Computed values

crystal & space group & case & functional & remark & result & experiment \\
\hline
RbCaCl$_3$ (rubidium calcium trichloride) & I4/mcm & - & DFT (PBEsol) & - & calculated energy band gap 5.27 eV & - \\
α-molybdenum diboride & P6/mmm & Se on the B site (SeB), doped with 2.78% selenium & DFT (PBEsol) & - & average DOS within approximately ±0.4 eV of the Fermi level 0.425 states/eV per atom & - \\
MgCdHg$_4$S$_6$ & Cm & - & PET-MAD-S 1.6 (machine-learned potential) & - & volume 25.5 A^3/atom & - \\
Hf$_3$ZrN & Pm$\bar{3}$m & P on the N site (PN), 1 of 8 replaced & DFT (r2SCAN) & - & average DOS within approximately ±0.4 eV of the Fermi level 0.802 states/eV per atom & - \\
Au$_4$C$_6$Se$_3$S$_3$ & P1 & - & DFT (r2SCAN) & - & calculated energy band gap 0.35 eV & - \\
α-silver gallate & - & Mo on the Ga site (MoGa), 1 of 7 replaced & DFT (r2SCAN) & - & substitution energy 1.26 eV & - \\
Y$_2$CoS$_2$Te$_2$O$_{14}$ & P$\bar{1}$ & Hf on the Y site (HfY), 1 of 4 replaced & PBEsol+DMFT & - & largest long-lived d-shell local moment in the paramagnetic state 2.869 μB; largest equal-time local magnetic moment of any d shell 2.895 μB & - \\
TiTa$_2$V$_3$C$_3$ & P3m1 & W on the vanadium site (W$_\text{V}$) (site 1 of 3), 1 of 12 replaced & hybrid DFT (HSE06) & - & substitution energy 0.36 eV & - \\
AlGaGe$_2$S$_6$ & P312 & - & rev-vdW-DF2 & - & electron effective mass 0.19 mₑ & - \\
Cu3PSe4 & Pmn21 & C substituting for Se (site 2 of 3), 1 in 16 & MS-B86bl & - & calculated largest E$_g$ near the Fermi energy 0.333 eV; calculated electronic gap between occupied and empty levels 0.000 eV & undoped Cu3PSe4 (Pmn21): band gap 1.35 eV (optical band gap) \\
Sr$_2$ZnPAs(100) slab & P2$_1$/m & 14.1 Å thick film & PBEsol+D3(BJ) & - & ionization potential 2.54 eV & - \\
SrAl & Cmcm & Cd on the Al site (CdAl) (4-fold site), 1 of 16 replaced & hybrid DFT (HSE06) & - & substitution energy -0.24 eV & - \\
Ru$_2$ZnO$_6$ & P4$_2$/mnm & - & DFT (r2SCAN) & - & ΔH$_f$ -1.16 eV atom⁻¹ & - \\
B2 cobalt monoaluminide & Pm$\bar{3}$m & Zn on the Co site (ZnCo), 1 of 16 replaced & MN15-L & - & average DOS within approximately ±0.4 eV of the Fermi level 0.466 states/eV per atom & - \\
CdSn$_5$Te$_6$ & C2/m & Bi on the Sn site (BiSn) (site 1 of 3), 1 of 15 replaced & r²SCAN+SOC & doubtful: it includes the strain energy of another functional's geometry & substitution energy 0.41 eV & - \\
Cd$_3$ZnS$_3$Te(010) slab & Cm & 4.1 Å thick film & DFT (r2SCAN) & - & γ$_{surf}$ 0.26 J/m2 & - \\
ScInW$_2$O$_8$ & P$\bar{3}$m1 & - & hybrid DFT (HSE06) & - & ΔH$_f$ -2.33 eV atom⁻¹ & - \\
Na$_5$BrI$_4$(001) slab & I4/mmm & 15.8 Å thick film & hybrid DFT (HSE06) & - & calculated energy band gap 4.74 eV & - \\
MgZn$_3$Te$_4$ & - & (11$\bar{2}$0) slab, ≈11 Å thick, Te → O substitution at the outermost Te sites & HISS & - & calculated energy band gap 3.04 eV & - \\
Y$_5$HfP$_6$ & C2/m & - & HSE03 & - & average DOS within approximately ±0.4 eV of the Fermi level 0.156 states/eV per atom & - \\
CrFe$_4$Ir$_4$ & I4/mmm & - & DFT (PBEsol) & doubtful & elastic modulus C$_{13}$ 122.5 GPa; elastic modulus C$_{33}$ 346.6 GPa; elastic modulus C$_{44}$ 188.4 GPa; maximum zone-centre phonon frequency ω$_{max}$ of the modelled cell 261.9 cm-1; maximum local spin moment 1.879 μB; ν$_H$ 0.196 & - \\
antiperovskite La$_3$AlN & - & Ga on the Al site (GaAl), 1 of 8 replaced & MACE-MPA-0 (machine-learned potential) & - & substitution energy -0.34 eV & - \\
Lu2Zr2O7 & C2/m & (110) surface, 10.9 Å film & DFT (PBEsol) & - & γ$_{surf}$ 1.23 J/m2 & - \\
Y$_4$ScSb$_5$ & - & (100) slab, film thickness ~14 Å, {310}-oriented with respect to the parent cubic axes & DFT (r2SCAN) & - & average DOS within approximately ±0.2 eV of the Fermi level 0.117 states/eV per atom & - \\
La$_2$PdCu$_3$As$_4$ & P$\bar{4}$m2 & Y on the La site (YLa), 1 of 8 replaced & hybrid DFT (HSE06) & - & substitution energy 0.71 eV & - \\
Mn$_3$ReAl$_2$ & Amm2 & - & DFT (r2SCAN) & - & crystal density 9.255 g/cm3; ⟨d$_{NN}$⟩ 2.447 angstrom; a 4.007 angstrom; b 4.007 angstrom; c-axis length 9.051 angstrom; average distance d$_{avg}$ from Mn to the 8 nearest atoms 2.481 angstrom & - \\
NiZn$_{13}$(100) slab & C2/m & 10.4 Å thick film & PET-OMat-S (machine-learned potential) & - & γ$_{surf}$ 0.79 J/m2 & - \\
CaNbRh2 & P4/mmm & (110) surface, 11.1 Å film & DFT (r2SCAN) & - & γ$_{surf}$ 1.36 J/m2 & - \\
K$_2$Pb$_2$AsSb & P3m1 & - & DFT (PBEsol) & - & Debye temperature from elastic wave velocities 150.4 K & - \\
KGaSe2 & C2/c & (001) surface, 16.1 Å film & SCAN+rVV10 & - & ionization potential 5.58 eV & - \\
Sr2OTe & Cmcm & - & MACE-MPA-0 (machine-learned potential) & - & volume 28.8 A^3/atom & - \\
Cr$_{16}$Si$_2$Al$_9$ & Fmm2 & two solute atoms far from each other & hybrid DFT (HSE06) & doubtful: it includes the strain energy of another functional's geometry & E$_{int}$ of the pair (< 0 for attraction) 0.104 eV & - \\